| crystal | symmetry | system | method | mean atomic volume [A^3/atom] | lab value |
|---|---|---|---|---|---|
| Sn₂SSe | P4/mmm | uniaxial strain ε = -0.8% along [100] | WC | 25.6 | - |
| hexagonal VSi₂ | - | +3% equibiaxial strain in (0001) | PBEsol | 13.1 | unstrained VSi2 (P6422): volume = 12.82 Å³/atom (diffraction) |
| Ni₃Al₄ | C2/m | +2.4% equibiaxial strain in (100) | PBEsol | 14.1 | - |
| AlTaO4 | P2/c | - | PBEsol | 10.1 | AlTaO4 (C2/m): volume = 11.73 Å³/atom (diffraction) |